Computed values

ZrO2 (space group C2/m, monoclinic)
functional: GGA-PBE
calculated E_gap: 4.37 eV
lab value: ZrO2 (phase not stated): band gap = 5.8 eV (gate oxide)

Sn2Ge3SiN8 (space group Cm, monoclinic), -1.2% uniaxial strain parallel to [001]
functional: HSE06@PBE
calculated E_gap: 2.42 eV

Sc2MgCdGa2O8 (space group Pm, monoclinic)
functional: GGA-PBE
remark: doubtful
m_h* (harmonic average over directions): 1.813 mₑ

Hf5Ga3 (space group P63/mcm), +2.4% biaxial strain in the (0001) plane
functional: DFT-LDA
density of electronic states g(E) within roughly 0.4 eV on either side of the Fermi level: 0.782 states/eV per atom

ErSi2 (space group P6/mmm, hexagonal), +2% uniaxial strain parallel to [0001]
functional: MACE-MPA-0 (machine-learned potential)
cell volume per atom: 19.0 Å³/atom

Ce3Sn (space group Pm-3m, cubic)
functional: GGA-PBE
theoretical density: 8.093 g/cm3
mean nearest-neighbour distance: 3.394 Å
unit-cell edge length a: 4.800 Å
average distance from the Ce site to its 12 nearest neighbors: 3.394 Å
lab value: a = 4.927 Å (diffraction)

MgZnSe2 (space group R3m, rhombohedral)
functional: PET-OMat-S (machine-learned potential)
cell volume per atom: 25.3 Å³/atom

Ba2RuNbO6 (space group P4/mmm, tetragonal)
functional: SCAN
remark: doubtful: it includes the strain energy of another functional's geometry
ΔE_f: -2.66 eV per atom

CsFeInF6 (space group Imma, orthorhombic)
functional: PBE+U
ΔE_f: -2.86 eV per atom

PbTiO3 (space group Pm-3m, cubic), at 8 gigapascals
functional: GGA-PBE
calculated minimum vertical band gap: 1.548 eV

Sr2HgB2O6 (space group R-3m, rhombohedral), at the lattice parameters of Ba2HgB2O6
functional: r²SCAN
mean nearest-neighbour distance: 1.735 Å
average distance from the Sr site to its 12 nearest neighbors: 2.895 Å

NiVAsO6 (space group Cc, monoclinic)
functional: r2SCAN+rVV10
remark: doubtful: it includes the strain energy of another functional's geometry
ΔE_f: -1.77 eV per atom

B-Ta2O5, at 4 gigapascals
functional: vdW-DF-cx
calculated E_gap: 3.16 eV
lab value: Ta2O5 (phase not stated) at ambient pressure: band gap = 4.2 eV (300 K)

Sc2V (space group P-6m2, hexagonal)
functional: GGA-PBEsol
theoretical density: 4.082 g/cm3
mean nearest-neighbour distance: 2.808 Å
unit-cell edge length a: 4.699 Å
unit-cell parameter c: 2.997 Å
mean distance between the Sc site and its first-shell neighbors: 3.036 Å

TiTaC2 (space group C2/m), +2.25% uniaxial strain along [001]
functional: r²SCAN
unit-cell edge length a: 10.29 Å
lattice constant b: 3.106 Å
unit-cell parameter c: 5.514 Å
theoretical density: 9.689 g/cm3
mean nearest-neighbour distance: 2.192 Å
shortest bond length from C to its first coordination sphere: 2.185 Å

HfSi (space group Fm-3m, cubic)
functional: MACE-MPA-0 (machine-learned potential)
remark: without LO-TO splitting
highest Γ-point phonon frequency: 289 cm⁻¹